Simulation summary

In the lab, SiC (F-43m) shows a volume of 10.35 Å³/atom (diffraction). When 3C-SiC (F-43m) is calculated with Tersoff (force field), the volume is 9.8 Å3/atom.
We ran PET-OMAD-S (machine-learned potential) on ZrSi5N8 (I-4) (+0.75% biaxial strain in the (001) plane) and found that its volume is 10.6 Å3/atom.
When Ce2Cl3Br3 (Pm, monoclinic) is calculated with PBE+D3, the maximum spin magnetic moment on a single atom is 0.953 μB.
We ran PBE on Hf2Zr2C3N (R-3m, rhombohedral) ((10-10) plane strained biaxially by +0.8%) and found that its lattice constant a is 3.290 angstrom, its c is 32.44 angstrom, its density is 9.598 g/cm³, its mean nearest-neighbor separation is 2.310 angstrom, its d_min(Hf–first shell) is 2.314 angstrom and its distance from hafnium to the furthest atom in its first coordination sphere is 2.365 angstrom.
We ran PBE on BaCaZr2O6 (Amm2) (remark: doubtful: it includes the strain energy of another functional's geometry) and found that its energy per atom referenced to form 1 in space group P4/mmm is -23.05 meV per atom.
We ran PET-OMat-S (machine-learned potential) on cubic cesium tin chloride (Pm-3m, cubic) and found that its Hill shear modulus is 9.29 GPa, its E_Hill is 24.45 GPa, its elastic stiffness constant C11 is 48.02 GPa, its elastic stiffness constant C12 is 9.14 GPa, its elastic stiffness constant C44 is 5.38 GPa and its Hill-averaged Poisson ratio is 0.316.
When LiH4GaO4 (P2/m, monoclinic) is calculated with PBE+D3, the volume is 7.8 Å3/atom.
When Sr2ZrSnO6 (P4mm, tetragonal) is calculated with rigid-ion Morse (force field), the volume is 14.0 Å3/atom.
We ran PBE on Pb2Zn2TeSe3 (Fmm2, orthorhombic) and found that its min. optical phonon freq. at Γ (imag. as negative) is 35.90 cm⁻¹.
We ran PBE+D3(BJ) on ZrPtS4 (P2/m, monoclinic) (ε_[010] = +2.4%, uniaxial) and found that its lattice constant a is 5.577 angstrom, its cell parameter along the b axis is 3.694 angstrom, its c is 5.791 angstrom, its density is 5.781 g/cm³, its mean nearest-neighbor separation is 2.454 angstrom and its d_min(S–first shell) is 2.433 angstrom.
When YSc2N3 (Immm) is calculated with rev-vdW-DF2, the min. optical phonon freq. at Γ (imag. as negative) is 136.9 cm⁻¹.
When NiCu2 (Fm-3m) is calculated with PBEsol, the ΔHf is 0.49 eV/atom.